First-principles data

We ran rev-vdW-DF2 on ScV2 (I4/mmm) and found that its density of states within about 0.2 eV of the Fermi level is 0.985 states/eV per atom and its mean Fermi velocity is 2.733 10⁵ m/s. We ran r²SCAN on a neutral Li interstitial defect in GaAlS3 (Pnma) (40-atom host supercell) and found that its largest shift of a host atom is 0.145 Å. We ran HSE12s on RuZn3 (I4/mmm) and found that its calculated band gap is 0.00 eV. When NpS2 (P4/nmm) is calculated with GGA-PBEsol, the net magnetic moment is 1.17 μB/atom. When MnFe4Co (P3m1) is calculated with SevenNet-0 (machine-learned potential), the formation energy is -0.04 eV/atom. We ran GGA-PBEsol on a neutral Sn vacancy (10-fold site) in Sr3In8Sn3 (C2/m) (28-atom cell) and found that its mean outward shift of the defect site's first shell of neighbours is -0.170 Å and its largest shift of a host atom is 0.704 Å. We ran r²SCAN on In replacing Fe in full-Heusler MnFe2Si (12.5% In doping) and found that its density of states within about 0.4 eV of the Fermi level is 0.766 states/eV per atom, its spin polarisation near the Fermi level is -23.04 %, its net spin moment of the cell is 24.81 μB and its largest spin moment on one atom is 2.903 μB. We ran PET-OMat-S (machine-learned potential) on a neutral Ru vacancy (next to 1 Ag, 7 Al, 2 Co and 4 Ru) in Ru3CoAgAl5 (Cm) (30-atom cell, from the pure elements) and found that its formation energy is 1.83 eV. When the (001) surface of Ca4In2O (I41/amd) (20.5 Å film) is calculated with HSE, the calculated band gap is 0.00 eV. When Ge4Bi2TaNbO12 (P1) is calculated with rev-vdW-DF2, the formation energy is -1.78 eV/atom. Experimentally, NiTa2O6 (P42/mnm) has an ordered moment of 1.6 μB (for Ni, 1.5 K, neutron powder diffraction). We ran HSE12s on NiTa2O6 (P42/mnm) and found that its largest spin moment on one atom is 1.793 μB. We ran SevenNet-0+D3(BJ) (machine-learned potential) on Pb replacing Ca (12-fold site) in Ca2AsH (Cmcm) (sublattice concentration 1/16) and found that its substitution energy is 2.24 eV.